Calculations on Ga5As2Sb3 [R-3m] with PET-OMAD-S (machine-learned potential) yield a heat of formation of 0.0 eV atom⁻¹.
Calculations on Ag2Se3 [R-3m] with HSE06+D3(BJ) yield a mean atomic volume of 20 Å3/atom.
Calculations on monoclinic benzene (C6H6) (at p = 1.5 GPa) with GLLB-SC (remark: doubtful) yield a m_h* (harmonic average over directions) of 3.022 m_e.
With DFT-PBEsol, we obtain for Sr3Ga2Cu2O5Se2 [I4/mmm] (uniaxially strained by +1% along [100]) a theoretical electronic band gap of 0.0 eV.
Calculations on C24H16S2 [P21/c] with HSE06+D3 yield a mean atomic volume of 10 Å3/atom. In experiments on it, the volume is 10.14 Å³/atom (293 K, diffraction).
Calculations on CaMgSb [I4/mmm] (uniaxially strained by -2% along [001]) with r2SCAN+rVV10 yield a D(E) averaged from about 0.2 eV below to about 0.2 eV above E_F of 0.212 states/eV per atom.
With PBEsol+D3(BJ), we obtain for AlTe [C2/m] (lattice parameters set to GaTe values) a conduction-band effective mass of 0.26 m_e.
With MS-B86bl, we obtain for Ta12RhAuSb2 [Pmm2] a D(E) averaged from about 0.4 eV below to about 0.4 eV above E_F of 0.809 states/eV per atom.
Calculations on Co2Al2Si [P-3m1] with DFT (LDA) yield a D(E) averaged from about 0.2 eV below to about 0.2 eV above E_F of 0.608 states/eV per atom.
With vdW-DF2, we obtain for Cu2ZnGeSe4 [Pmn21] (-1.6% biaxial strain in the (100) plane) a mean atomic volume of 25 Å3/atom. Experiment gives unstrained Cu2ZnGeSe4 (I-42m) a volume of 21.73 Å³/atom (diffraction).
Calculations on HfTiCoIn [P4mm] (-1% uniaxial strain along [110]) with SOGGA yield a D(E) averaged from about 0.2 eV below to about 0.2 eV above E_F of 1.149 states/eV per atom, an average Fermi velocity of 2.052 10⁵ m/s, a spin polarization near E_F of 4.67 % and a largest local spin magnetic moment μ_spin of 0.684 Bohr magnetons.
With mBJ, we obtain for Pb3Mg3S2Se4 [Cm] a theoretical direct band gap of 2.003 eV.